r2SCAN+rVV10 gives ZnAs2 (space group C2221) a volume per atom of 23.9 A^3/atom. Experimentally, ZnAs2 (P21/c) has a volume of 23.29 Å³/atom (diffraction).

r2SCAN+rVV10 gives TiNb2SnH2 (space group Ama2) a net magnetization of 0.00 μB/atom.

r2SCAN predicts that Ti2CuSb3 (space group P-4m2) (remark: the magnetic order is undecided) has a largest site-resolved magnetic moment of 0.19 μ_B, a saturation magnetic polarisation J_s of 0.05 T and a Fermi-level spin polarization magnitude of 14 %.

r2SCAN gives a (10-14)-oriented surface of ScBe3AlC3 (space group R3m) (remark: may be polar) a surface energy of 1.61 J m⁻².

PBEsol rigid separation predicts that the HKMG stack (HfN gate, 2.2 nm HfO2 HK, 0.7 nm SiO2 IL, O plane containing 3 C) has an ideal work of separation of 9.15 J m⁻².

r2SCAN predicts that ilmenite-type CdGeO3 has an electronic dielectric permittivity ε_el (r2SCAN meta-GGA) of 4.19.

r2SCAN gives the (010) surface of CsTaNbS4 (space group Pmm2) an electron work function of 0.73 eV.

DD-r2SCANH predicts that SiS2 (space group Pmna) has a DD-r²SCANH E_g(min. direct) − E_g(fundamental) of 0.10 eV.

BEEF-vdW against the same mixture gives KTh3As4 (space group R-3m) (compare: mixture) a BEEF-vdW decomposition energy ΔE_d (compound minus competing-phase mixture) of -1 meV per atom.

r2SCAN gives V3AlN (space group Cmcm) a ΔH_f of -0.73 eV/atom.

r2SCAN gives Li2PdH2 (space group I4/mmm) a volume per atom of 9.8 A^3/atom.

r2SCAN gives Ba2Ir3Ag (space group R-3m) a ρ of 12.47 g cm⁻³, a cohesion energy of 4.84 eV/atom and a DOS at E_F of 0.39 per eV per atom.

r2SCAN gives RaAl4 (space group I4/mmm) a net magnetization of 0.00 μB/atom.

r2SCAN+rVV10 gives a (111)-oriented surface of L21 ScCu2Al a surface energy of 1.89 J m⁻².

r2SCAN+rVV10 gives ThOS (space group P4/nmm) a net magnetization of 0.00 μB/atom.

r2SCAN predicts that TiCoGa5 (space group Cmmm) (remark: the magnetic order is undecided) has a net magnetization of 0.18 μB/atom.